First-principles data

NiAs-type BiPt (P6_3/mmc) was studied in DFT (PBE), where its volume per atom equals 23.7 Å³/atom. Experimentally, it has a volume of 22.13 Å³/atom (diffraction).